rhombohedral Hf₄Zr₃Ti₃Rh₂ [R3̄m] (2 + 2 superlattice) was studied in GGA-PBEsol, where its calculated band gap Eg equals 0.0 eV.
Within SevenNet-0 (machine-learned potential), orthorhombic Ti₂CoRhCu₂ [Amm2] (1 + 1 superlattice) (remark: doubtful: it relaxed to a cell whose proportions differ from the given one's by over 8%) is found to have an arithmetic mean of the Voigt and Reuss shear moduli of 37.58 GPa, an isotropic Young's modulus in the Voigt–Reuss–Hill (VRH) scheme of 104.7 GPa, a highest zone-center phonon frequency of the computed cell of 246.7 cm⁻¹, a Voigt-Reuss-Hill Poisson ratio ν_VRH of 0.393, a polycrystalline P-wave velocity of 5.191 km s⁻¹ and a transverse acoustic velocity vT in polycrystalline form of 2.179 km s⁻¹.
hexagonal SrNiS₃ [P6₃/mmc] was studied in GGA-PBEsol, where its formation energy from the elements equals -0.9 eV atom⁻¹.
Within GGA-PBEsol, orthorhombic Hf₄Ir₃Rh₃ [Cmme] (2 + 2 superlattice) is found to have a calculated band gap Eg of 0.0 eV.
trigonal SrCaAu₂Bi₂ [P3m1] (2 + 2 superlattice) was studied in N12-SX, where its calculated band gap Eg equals 0.0 eV.
Within RPA@r2SCAN, orthorhombic V₂B₃ [Cmcm] is found to have a formation energy from the elements of -0.8 eV atom⁻¹. As measured, it has a formation enthalpy of -345.18 kJ/mol (298 K).
Within BEEF-vdW, rhombohedral In₄SeS [R3m] (1 + 1 superlattice) is found to have a DOS within ~0.4 eV of EF of 0.323 states/eV per atom.
tetragonal Mg₂YGe₂ [I4/mmm] was studied in rSCAN, where its calculated band gap Eg equals 0.0 eV.
tetragonal FePd₂Cu [P4/mmm] was studied in GGA-PBEsol, where its a-axis lattice constant equals 2.720 angstrom, its length of lattice vector c equals 7.092 angstrom, its ρ_calc equals 10.52 g/cm³, its mean distance to the closest neighbouring atom equals 2.613 angstrom and its Cu–neighbour distance averaged over the 12 closest atoms equals 2.655 angstrom.
Within optPBE-vdW, monoclinic ZrNb₂MoS₈ [Cm] is found to have a calculated band gap Eg of 0.0 eV.
Within r²SCAN, rhombohedral AuAg [R3̄m] is found to have an a-axis lattice constant of 2.897 angstrom, a length of lattice vector c of 14.36 angstrom, a ρ_calc of 14.55 g/cm³, a mean distance to the closest neighbouring atom of 2.897 angstrom and an Au–neighbour distance averaged over the 12 closest atoms of 2.908 angstrom.
L12 PtCo₃ was studied in r²SCAN, where its calculated band gap Eg equals 0.0 eV.
monoclinic CuAuS₂F₂ [P2/m] (1 + 1 superlattice) was studied in HSE06+D3(BJ), where its cell volume per atom equals 16 Å3/atom.
rhombohedral TiTaRuCo₃ [R3m] was studied in RPA@r2SCAN, where its formation energy from the elements equals -0.2 eV atom⁻¹.
tetragonal Hf₂As [I4/mmm] was studied in PET-OMAD-S (machine-learned potential), where its single-crystal elastic constant C44 equals 29.28 GPa, its highest zone-center phonon frequency of the computed cell equals 222.4 cm⁻¹, its Voigt-Reuss-Hill Poisson ratio ν_VRH equals 0.351, its polycrystalline P-wave velocity equals 3.809 km s⁻¹, its transverse acoustic velocity vT in polycrystalline form equals 1.826 km s⁻¹ and its Debye temperature from elastic constants equals 230.3 K.
cubic strontium germanate [Pm3̄m] was studied in HISS, where its cell volume per atom equals 11 Å3/atom. Measurements on SrGeO3 (C2/c) find a volume of 15.91 Å³/atom (293 K, diffraction).
Within PET-OMat-S (machine-learned potential), hexagonal Ti₄Sn₂CP [P6̄m2] (2 + 2 superlattice) is found to have a B0 of 120 GPa.
Within OFR2, tetragonal TaNbV₂Cr₂ [P4̄m2] (2 + 2 superlattice) is found to have a cell volume per atom of 14 Å3/atom.
monoclinic YScTa₂Ir₄Sb₄ [Pm] (1 + 1 superlattice) was studied in GGA-PBEsol, where its formation energy from the elements equals -0.8 eV atom⁻¹.
Sc2SeSF2 [P4mm] (1 + 1 superlattice) was studied in PET-MAD-S 1.6 (machine-learned potential), where its Debye temperature from elastic constants equals 461.3 K.
zircon-type ZrSiO₄ was studied in HSE, where its calculated band gap Eg equals 6.5 eV. Measurements on it find a band gap of 7.1 eV (estimate from synchrotron-excited luminescence spectra).
orthorhombic FeNi₅ [Cmmm] was studied in PET-OMat-S (machine-learned potential), where its arithmetic mean of the Voigt and Reuss shear moduli equals 97.44 GPa, its isotropic Young's modulus in the Voigt–Reuss–Hill (VRH) scheme equals 248.6 GPa, its Voigt-Reuss-Hill Poisson ratio ν_VRH equals 0.276, its polycrystalline P-wave velocity equals 5.959 km s⁻¹, its transverse acoustic velocity vT in polycrystalline form equals 3.316 km s⁻¹ and its Debye temperature from elastic constants equals 495.7 K.
V6GaNi [Pm-3] (1 + 1 superlattice) was studied in PBEsol+DMFT, where its largest local d moment surviving at long times in the paramagnet equals 0.398 Bohr magnetons, its largest instantaneous d-shell moment m_inst equals 1.923 Bohr magnetons and its QP mass enhancement equals 1.431.
Within PET-OMat-S (machine-learned potential), BaCaCu2AsSb [Pmma] (1 + 1 superlattice) is found to have a formation energy from the elements of -0.7 eV atom⁻¹.
tetragonal MnCo₃Al₂Ga₂ [P4mm] (2 + 2 superlattice) was studied in GGA-PBEsol, where its DOS within ~0.4 eV of EF equals 0.528 states/eV per atom, its spin polarization near the Fermi level equals -4.20 %, its maximum atom-resolved spin moment equals 2.182 Bohr magnetons, its MAE (positive for easy axis) equals 0.062 meV per atom, its uniaxial magnetocrystalline anisotropy constant Ku (positive for easy axis) equals 0.848 MJ/m³ and its orbital magnetic moment of the most magnetic element equals 0.030 Bohr magnetons.
Within r²SCAN, triclinic Co₂V₂Se₃S₃ [P1̄] (2 + 2 superlattice) is found to have a cell volume per atom of 16 Å3/atom.
tetragonal MoW [P4/nmm] (2 + 2 superlattice) was studied in OFR2, where its DOS within ~0.4 eV of EF equals 0.568 states/eV per atom.
Within PET-OMat-S (machine-learned potential), tetragonal Ti₂Mn [I4/mmm] is found to have a formation energy from the elements of -0.2 eV atom⁻¹.
Within RPA@r2SCAN, hexagonal AgPtB [P6̄m2] (2 + 2 superlattice) is found to have a formation energy from the elements of 0.3 eV atom⁻¹.
tetragonal WIr₄ [I4/m] was studied in r²SCAN, where its ρ_calc equals 21.73 g/cm³, its mean distance to the closest neighbouring atom equals 2.708 angstrom, its a-axis lattice constant equals 6.121 angstrom, its length of lattice vector c equals 3.886 angstrom and its Ir–neighbour distance averaged over the 12 closest atoms equals 2.743 angstrom.
Within HSE, trigonal CaSn₂S₃ [P3̄m1] is found to have a directionally averaged hole effective mass (harmonic mean) of 0.215 m₀.
tetragonal CdHgSe₂ [P4/mmm] (1 + 1 superlattice) was studied in r²SCAN, where its cell volume per atom equals 23 Å3/atom.